Simulation summary

Calculations on a (110) slab of tetragonal Al₂GeS (space group No. 122) (5.9 Å film) with DFT (LDA) yield a theoretical band gap of 0.0 eV.

With HISS, we obtain for the (001) surface of Ba3SiO (space group Pnma) (7.4 Å film) a theoretical band gap of 0.4 eV. Experiment gives bulk Ba3SiO (orthorhombic inverse perovskite, Pnma) a band gap of 0.62 eV (ceramic, 300 K, diffuse reflectance).

Calculations on the (100) surface of Au2Pd3Sn2 (space group C2/m) (9.0 Å film) with DFT-PBEsol yield a surface energy of 1.3 J/m2.

With optPBE-vdW, we obtain for orthorhombic IrNi₆Cu₂Ag₃ (space group No. 71) a magnetic moment of 0.1 μB/atom.

Calculations on Li2TlI2Cl (space group I-42m) with HISS (remark: doubtful) yield a hole mass (harmonic mean over directions) of 1.102 m_e.

With DFT-HSE06, we obtain for a (100) slab of tetragonal RbNaS (space group No. 129) (11.6 Å film) an ionization potential of 4.2 eV.

With DFT-PBEsol, we obtain for the neutral O interstitial in rhombohedral Ti₅V₈ (space group No. 166) (52-atom cell) a density of states within about 0.4 eV of the Fermi level of 1.444 states/eV per atom.

With DFT-PBEsol, we obtain for substitutional Li on the Ag site (site 6 of 6) in orthorhombic Ag₁₁CuSn₃Sb (space group No. 25) (1 in 22) a density of states within about 0.4 eV of the Fermi level of 0.259 states/eV per atom.

With DFT (LDA), we obtain for a neutral vacancy on the Mo sublattice (site 3 of 3) in triclinic TaMo₃Se₆Te₂ (space group No. 1) (24-atom cell, from the pure elements) (remark: doubtful: it includes the strain energy of another functional's geometry) a formation energy of 4.2 eV.

Calculations on a (112̄0) slab of trigonal MgPb₂S₂Se (space group No. 156) (6.1 Å film) with DFT-HSE06 yield a theoretical band gap of 1.4 eV.

Calculations on a (110) slab of full-Heusler TiNi₂Sn (4.3 Å film) with DFT-HSE06 yield a density of states within about 0.2 eV of the Fermi level of 0.577 states/eV per atom.

Calculations on layered perovskite Sr₂MoO₄ (space group No. 139) with PBEsol+DMFT yield a largest lasting moment of a d shell in the paramagnet of 0.860 μB, a largest instantaneous moment of a d shell of 1.851 μB and a mass enhancement of the quasiparticles of 2.011.

With r2SCAN+SOC, we obtain for a neutral native Sn interstitial in rhombohedral Sn₄Bi₂P (space group No. 166) (28-atom cell) a density of states within about 0.4 eV of the Fermi level of 0.405 states/eV per atom.

Calculations on a neutral vacancy on the Sr sublattice in cubic Sr₂MoAlO₆ (space group No. 225) (40-atom cell, from the pure elements) with DFT (LDA) (remark: doubtful: it includes the strain energy of another functional's geometry) yield a formation energy of 4.7 eV.

Calculations on the (100) surface of PtPd3Ag2 (space group P21/m) (7.9 Å film) with vdW-DF-C09 yield a work function of 5.3 eV.

With DFT-PBEsol, we obtain for substitutional Co on the Ni site in hexagonal YNi₃Cu₂ (space group No. 191) (1 in 18) a density of states within about 0.4 eV of the Fermi level of 0.812 states/eV per atom, a spin polarisation near the Fermi level of -8.39 %, a net spin moment of the cell of 1.462 μB and a largest spin moment on one atom of 1.029 μB.